DFT results

crystal	symmetry	system	method	calculated band gap [eV]	experimental value
half-Heusler GeNiTi	F-43m	-	HSE03	0.7	-
NaCl-type BrNa	-	biaxially strained by +1% in the (111) plane	HSE06@PBE	5.2	unstrained BrNa (rock-salt, Fm-3m): band gap 7.5 eV (approximate)
STeZn2	P3m1	0.5 GPa	PBE0@PBE	1.8	ZnS0.5Te0.5 (alloy) at ambient pressure: band gap 2.36 eV
TlSe-type InTe2Tl	I4/mcm	same cell size and shape as TlInSe2	HSE06	0.4	unstrained InTe2Tl (I4/mcm): band gap 0.86 eV (indirect)
GeSSe	P3m1	-1.5% [0001] uniaxial strain, lateral dimensions fixed	PBEsol+D3	0.0	-
zinc-blende AlAs	-	2 GPa	HSE06@PBE	2.1	AlAs (F-43m) at ambient pressure: band gap 2.16 eV
Al2AsP	P3m1	biaxially strained by -2.4% in the (11-20) plane	GW (G₀W₀@PBE)	1.9	-
strontium magnesium nitride (SrMg2N2)	P-3m1	biaxially strained by +0.8% in the (0001) plane	PBE	1.4	-
calcium zinc phosphide (CaZn2P2)	P-3m1	-3% [0001] uniaxial strain, lateral dimensions fixed	LDA (VWN)	0.5	-
parascandolaite (F3KMg)	-	-	HSE06	9.5	-
calcite-type NNaO3	-	-	PBE0@PBE	6.0	-
rock-salt SrSe	Fm-3m	+1.5% uniaxial strain along [001]	GW (G₀W₀@PBEsol)	3.4	unstrained SrSe (NaCl type, Fm-3m): optical gap 3.73 eV (300 K, absorption edge)
B2 AlCo	-	-	WC	0.0	band gap 0 eV (metallic, no gap)
ZB InP	-	-	HSE06@PBE	1.3	band gap 1.34 eV (298 K)
indium gallium nitride (InGa2N3)	I-4m2	-	AM05	0.7	-
L12 Pt3Sn	Pm-3m	6 GPa	LDA	0.0	-
magnesium zinc oxide (Mg3ZnO4)	Pm-3m	-	r2SCAN+rVV10	3.0	-
silver gallium sulfide (AgGaS2)	I-42d	same cell size and shape as AgGaSe2	GLLB-SC	1.7	unstrained AgGaS2 (I-42d): band gap 2.7 eV (77 K, photoluminescence excitation)
zinc oxide (ZnO)	F-43m	8 GPa	LDA	0.8	ZnO (zinc blende, F-43m) at ambient pressure: band gap 3.27 eV
Cd4SeTe3	P-4m2	-	PBEsol	0.5	-
B2 GaRu	Pm-3m	4.5 GPa	LDA	0.0	-
CrB-type ScSi	-	-	PBE	0.0	band gap 0 eV (metallic, no gap)
AuY intermetallic	Pm-3m	same cell size and shape as MgY	AM05	0.0	-
iodargyrite (AgI)	-	2 GPa	PBEsol+D3	1.6	AgI (wurtzite, P63mc) at ambient pressure: band gap 2.8 eV (300 K)
Si2GeSn	Fmm2	-1.5% uniaxial strain along [010]	PBE	0.0	-
BH3	Pm-3m	-	PBEsol	0.0	-
zinc-blende ZnS	F-43m	+1.5% uniaxial strain along [111]	HSE06@PBE	3.3	unstrained ZnS (zincblende, F-43m): band gap 3.7 eV (300 K)
fluorite-type H2Nb	Fm-3m	under uniaxial strain of +1.2% in the [001] direction	RPBE	0.0	-
BN	P-6m2	at 6 GPa	PBE0	6.3	BN (P-6m2) at ambient pressure: optical gap 6.04 eV (deep-UV cryogenic micro-photoluminescence of the exciton)
AlB2-type B2Zr	-	2.5 GPa	LDA	0.0	-
GaGeHPb	P3m1	-	LDA	0.0	-
rock-salt PbTe	-	-	LDA	0.5	band gap 0.3 eV (298 K)